{"compound": "C2 Ta1 W1", "space_group": "P4/mmm", "system": "ε_biax = +1.5% in the (001) plane", "method": "DFT (PBEsol)", "a [Å]": 3.149, "length of lattice vector c [Å]": 4.386, "crystallographic density Dx [g/cm3]": 14.85, "average nearest-neighbour interatomic distance [Å]": 2.193, "shortest bond length from Ta to its first coordination sphere [Å]": 2.193, "largest Ta–ligand distance in the first coordination shell [Å]": 2.227}
{"compound": "Ni6 Pb1 Pr12", "space_group": "Im-3", "method": "DFT (PBE)", "a [Å]": 10.16}
{"compound": "Hf2 Ir1 Nb1 O8", "space_group": "Cmm2", "method": "DFT-LDA", "a [Å]": 6.680, "lattice parameter b [Å]": 6.719, "length of lattice vector c [Å]": 6.194, "crystallographic density Dx [g/cm3]": 9.199, "average nearest-neighbour interatomic distance [Å]": 1.995, "shortest bond length from Hf to its first coordination sphere [Å]": 2.025}
{"compound": "Au1 Cu3 Sn4", "space_group": "C2", "method": "r2SCAN meta-GGA", "a [Å]": 11.10, "lattice parameter b [Å]": 7.294, "length of lattice vector c [Å]": 8.409, "crystallographic density Dx [g/cm3]": 9.082, "average nearest-neighbour interatomic distance [Å]": 2.604, "cell angle beta (conventional cell) [°]": 112.2}
{"compound": "Hg4 Se1 Te3", "space_group": "R3m", "method": "DFT (PBE)", "a [Å]": 4.648, "length of lattice vector c [Å]": 45.46, "crystallographic density Dx [g/cm3]": 7.405, "average nearest-neighbour interatomic distance [Å]": 2.819, "shortest bond length from Te to its first coordination sphere [Å]": 2.867, "largest Te–ligand distance in the first coordination shell [Å]": 2.893}
{"compound": "TaMnRuAl", "space_group": "F-43m", "method": "DFT-LDA", "a [Å]": 5.988, "crystallographic density Dx [g/cm3]": 11.26, "average nearest-neighbour interatomic distance [Å]": 2.593, "shortest bond length from Mn to its first coordination sphere [Å]": 2.593, "largest Mn–ligand distance in the first coordination shell [Å]": 2.593}
{"compound": "O8 Pb1 Ru3", "space_group": "Cmmm", "method": "DFT (PBE)", "a [Å]": 6.555, "lattice parameter b [Å]": 6.667, "length of lattice vector c [Å]": 6.397, "crystallographic density Dx [g/cm3]": 7.584, "average nearest-neighbour interatomic distance [Å]": 1.984, "shortest bond length from Ru to its first coordination sphere [Å]": 1.936}
{"compound": "Pd1 Pt1 Sn8", "space_group": "C222", "method": "r2SCAN meta-GGA", "a [Å]": 6.473, "lattice parameter b [Å]": 11.60, "length of lattice vector c [Å]": 6.423, "crystallographic density Dx [g/cm3]": 8.614, "average nearest-neighbour interatomic distance [Å]": 2.798, "shortest bond length from Pd to its first coordination sphere [Å]": 2.796}
{"compound": "Ge1 N4 Si2", "space_group": "I-42d", "method": "DFT (PBE)", "a [Å]": 6.606, "length of lattice vector c [Å]": 6.699, "crystallographic density Dx [g/cm3]": 4.199, "average nearest-neighbour interatomic distance [Å]": 1.774}
{"compound": "Pb2CoVO6", "space_group": "C2/m", "method": "PBE+U", "a [Å]": 9.442, "lattice parameter b [Å]": 5.652, "length of lattice vector c [Å]": 5.707, "cell angle beta (conventional cell) [°]": 126.5}
{"compound": "Fe1 Ge2 O8 Sr3", "space_group": "C2/c", "method": "PBE+U", "a [Å]": 9.784, "lattice parameter b [Å]": 5.703, "length of lattice vector c [Å]": 14.29, "cell angle beta (conventional cell) [°]": 90.00}
{"compound": "Ag1 Al6 Au1 La2", "space_group": "P4mm", "method": "DFT (PBEsol)", "a [Å]": 4.338, "length of lattice vector c [Å]": 10.94, "crystallographic density Dx [g/cm3]": 6.003, "average nearest-neighbour interatomic distance [Å]": 2.670, "shortest bond length from Al to its first coordination sphere [Å]": 2.490, "largest Al–ligand distance in the first coordination shell [Å]": 2.702}
{"compound": "Cd2 Te3 Zn1", "space_group": "I-4m2", "system": "uniaxial [001] strain of -2%", "method": "DFT (PBEsol)", "a [Å]": 4.517, "length of lattice vector c [Å]": 18.77, "crystallographic density Dx [g/cm3]": 5.839, "average nearest-neighbour interatomic distance [Å]": 2.725, "shortest bond length from Cd to its first coordination sphere [Å]": 2.792, "largest Cd–ligand distance in the first coordination shell [Å]": 2.797}
{"compound": "O5 Ta2", "space_group": "Pmmn", "method": "DFT (PBE)", "a [Å]": 3.870, "lattice parameter b [Å]": 13.13, "length of lattice vector c [Å]": 3.905, "crystallographic density Dx [g/cm3]": 7.398, "average nearest-neighbour interatomic distance [Å]": 1.924, "shortest interatomic distance involving Ta [Å]": 1.885, "measured": "O5 Ta2 (phase not stated): density = 8.2 g/cm³ (printed as specific gravity)"}
{"compound": "Cu1 Ni2 O3", "space_group": "C2/m", "method": "DFT (PBEsol)", "a [Å]": 5.100, "lattice parameter b [Å]": 8.786, "length of lattice vector c [Å]": 5.096, "crystallographic density Dx [g/cm3]": 7.118, "average nearest-neighbour interatomic distance [Å]": 1.991, "cell angle beta (conventional cell) [°]": 110.7}
{"compound": "InI", "space_group": "Cmcm", "system": "at 1.5 GPa", "method": "r2SCAN meta-GGA", "a [Å]": 4.799, "lattice parameter b [Å]": 12.53, "length of lattice vector c [Å]": 4.659, "crystallographic density Dx [g/cm3]": 5.729, "average nearest-neighbour interatomic distance [Å]": 3.197, "shortest bond length from I to its first coordination sphere [Å]": 3.197, "measured": "InI (Cmcm): a = 4.75, b = 12.76, c = 4.91 Å (diffraction, on the paper's own axes); InI (Cmcm) at ambient pressure: density = 5310 kg/m³"}